Computed values

[DFT-PBEsol] CoNi2Si6 [Immm], (100) face, film thickness 7.6 Å: WF = 5.0 eV
[DFT (LDA)] CoCuAl2 [P4/mmm]: net spin moment = 0.0 μB per atom
[DFT (LDA)] BiSbSeTe2 [R3m] (remark: doubtful: the gap is so narrow that the bands may be crossed or inverted): theoretical Eg^dir = 0.111 eV
[DFT-PBEsol] Ta2WCN2 [Amm2]: volume = 11 Å³/atom
[DFT-PBEsol] AgO4I [I-42m], (110) face, film thickness 3.7 Å: theoretical energy gap = 1.2 eV; vs measured: bulk AgO4I (I41/a): band gap = 1.69 eV (direct)
[DFT-PBEsol] Cu2GaBSe4 [I-4] (remark: without LO-TO splitting): maximum zone-center phonon frequency (no LO-TO splitting) = 542 cm^-1
[DFT-PBEsol] CsCl-type LiPd [Pm-3m], (110) face, film thickness 6.2 Å: electronic DOS in a window of about ±0.2 eV centered on the Fermi energy = 0.388 states/eV per atom
[PET-OMat-S (machine-learned potential)] SnSi4C5 [P3m1], neutral Si interstitial, 30-atom supercell, referenced to the pure elements: formation enthalpy = 5.4 eV
[DFT-PBE] GeSi5 [P-1], Sb substituting for Ge, 1 in 4: theoretical largest spacing between adjacent energy levels near the Fermi level = 0.448 eV, theoretical gap between the highest occupied and lowest unoccupied levels = 0.000 eV
[PBE+D3(BJ)] SnGeSe4 [C2/m], sheet, 3 layers: cleaving energy = 0.4 J m⁻²
[DFT-PBE] zinc-blende GaAs [F-43m], Si replacing Ga, on 1 of 16 sublattice sites: lattice constant a = 5.779 Å, average distance from the dopant site to its 4 nearest neighbors = 2.443 Å, lattice volume change on a per-atom basis = 0.568 %
[DFT-PBEsol] α-Sn [Fd-3m]: volume = 35 Å³/atom; vs measured: volume = 34.19 Å³/atom (diffraction)
[DFT-PBE] Ni2GeSi [Pmn21], (100) face, film thickness 10.2 Å: surface energy γ = 1.6 J m⁻²
[PET-OMAD-S (machine-learned potential)] GeSc2SeS3 [Imm2]: compression modulus = 65 GPa
[DFT-PBEsol] Ti2GeO6 [C2] (remark: doubtful): volume = 17 Å³/atom
[BLYP] B1 ZnO, N replacing O, on 1 of 16 sublattice sites (remark: doubtful: the moment doesn't fit the electron count, so bands are partly filled on this k-mesh): total magnetic moment per cell = 0.809 μB, maximum local spin moment = 0.207 μB